Cu6Ir2Hg3Mg [No. 160] by BEEF-vdW => energy of formation 0.13 eV per atom
Sc2AlN3 [Immm], +3.6% uniaxial strain along [010] by HSE06 => computed band gap 1.61 eV
CdMg2CaO4 [No. 65], -3% biaxial strain in the (001) plane by r²SCAN => mean electronic relative permittivity 3.679, long-wavelength refractive index (mean over directions) 1.918
Pd2FeCr2 [No. 63] by MACE-MPA-0 (machine-learned potential) (remark: doubtful: it relaxed to a cell whose proportions differ from the given one's by over 8%) => volume 13.5 Å³ per atom
Cd2MgF6 [No. 162] by rev-vdW-DF2 => energy of formation -2.61 eV per atom
3R-CuLaO2, +2% uniaxial strain along [11-20] by LDA => volume 17.4 Å³ per atom [experiment: unstrained CuLaO2 (R-3m): volume = 18.10 Å³/atom (diffraction)]
Sn4CGe3 [No. 115] by HSE06 => lowest optical phonon at the zone centre (negative if imaginary) 48.70 cm⁻¹
AlRhZrSr [No. 216] by PBEsol => energy of formation -0.14 eV per atom
ZnCuLi3Hf [No. 160] by LDA (remark: doubtful: it includes the strain energy of another functional's geometry) => energy of formation 0.08 eV per atom
B4NP2As [Pmm2] by TM => volume 10.5 Å³ per atom
BaCu2BP [I4mm] by vdW-DF => volume 18.8 Å³ per atom
ZnSnSe2 [No. 8] by BEEF-vdW => hole mass (harmonic mean over directions) 0.869 m_e
MoWTaZr [No. 6] by r²SCAN => resistivity at 300 K 20.8 μΩ cm
SnAgMg [No. 194] by r2SCAN+SOC (remark: doubtful) => density of states within about 0.2 eV of the Fermi level 0.436 states/eV per atom
FeCa4 [No. 221], on the lattice of Ca4Pt by HISS (remark: doubtful: the run may have ended in a false, metastable or unconverged electronic or spin state) => net moment 0.46 μB per atom
In3GaAs4 [No. 164], +4.5% shear strain between [1-100] and [0001] by HSE06 => computed band gap 0.00 eV [experiment: unstrained In3GaAs4 (alloy, F-43m): band gap = 0.57 eV (13 K, photoluminescence)]